First-principles data

According to LDA (VWN), cubic BAs (space group No. 216) (pressurized to 12 GPa) has a computed smallest direct gap of 3.350 eV. Measurements on BAs (zinc blende, F-43m) at ambient pressure find a smallest direct gap of 4.12 eV (300 K, spectroscopic ellipsometry).

At the PBEsol level, TiPt₂Al (space group No. 99) shows a density of states within about 0.2 eV of the Fermi level of 0.516 states/eV per atom, a mean Fermi velocity of 3.117 10⁵ m/s, a shear modulus (Hill average) of 46.89 GPa, a Young's modulus (Hill average) of 129.4 GPa, an elastic constant C11 of 202.1 GPa and an elastic constant C12 of 189.8 GPa.

According to PBEsol, YScAl₂N₄ (space group No. 166) has a lattice constant a of 3.112 Å, a lattice constant c of 30.05 Å, a density of 4.819 g/cm³ and a mean distance to the nearest neighbour of 2.155 Å.

According to PBEsol, IrCuAl2 (space group P4/mmm) (on the lattice of NiCuAl2) has a density of states within about 0.2 eV of the Fermi level of 0.244 states/eV per atom and a mean Fermi velocity of 7.562 10⁵ m/s.

At the PET-OMAD-S (machine-learned potential) level, MgAg (space group No. 166) shows a shear modulus (Hill average) of 27.13 GPa, a Young's modulus (Hill average) of 71.72 GPa, an elastic constant C11 of 80.30 GPa, an elastic constant C12 of 60.40 GPa, an elastic constant C44 of 51.65 GPa and a Poisson's ratio (Hill average) of 0.322.

At the r²SCAN level, InCl (space group No. 225) shows a mean electron effective mass of 0.30 m_e.

According to PET-OMAD-S (machine-learned potential), TiSiN (space group No. 119) (remark: without LO-TO splitting) has a highest zone-center phonon frequency of 651 cm-1.

At the rSCAN level, GaP shows a hole mass (harmonic mean over directions) of 0.224 m_e. When it is measured, the hole mass is 0.5 m_e (mean value).

At the SCAN level, MgGeN₂ (space group No. 166) shows a mean electron effective mass of 0.41 m_e.

At the PBEsol level, WNbMo₂ (space group No. 225) (using the TaNbMo₂ cell parameters) shows a mean distance to the nearest neighbour of 2.767 Å and a mean distance from the W site to its 8 nearest neighbours of 2.767 Å.

According to r²SCAN, AlB2-type MgB2 (space group P6/mmm) (at 5 GPa) (remark: without LO-TO splitting) has a highest zone-center phonon frequency of 723 cm-1.

According to PBEsol on HSE06 bands + spin-orbit coupling, InN has an electron mobility at 300 K (mean over directions) of 4954 cm²/(V s), an electron mobility at 300 K (in the basal plane) of 5181 cm²/(V s), an electron mobility at 300 K (along c) of 4500 cm²/(V s), an electron mobility at 300 K (in the strained plane, on average) of 5181 cm²/(V s), an electron mobility at 300 K (normal to the strained plane) of 4500 cm²/(V s) and a hole mobility at 300 K (mean over directions) of 51.95 cm²/(V s). Measurements on InN (P63mc) find an electron mobility of 3200 cm²/(V s) (wurtzite), an electron mobility of 3100 cm²/(V s) (300 K), an electron mobility of 3200 cm²/(V s) (wurtzite, 298 K, low doping) and a hole mobility of 30 cm²/(V s) (wurtzite, 300 K).

At the PBEsol level, AlBN₂ (space group No. 160) ((112̄0) plane strained biaxially by -1%) shows a bulk modulus of 266 GPa.

At the PBEsol level, InSb shows a volume of 34.7 Å³/atom. Experiment gives it a volume of 33.85 Å³/atom (diffraction).

According to GLLB-SC, YGaN₂ (space group No. 156) ((0001) plane strained biaxially by -1%) (remark: doubtful) has a hole mass (harmonic mean over directions) of 3.019 m_e.

At the PBEsol level, ZnSe ((111) plane strained biaxially by +1%) shows a lowest optical phonon at the zone centre (negative if imaginary) of 204.4 cm⁻¹.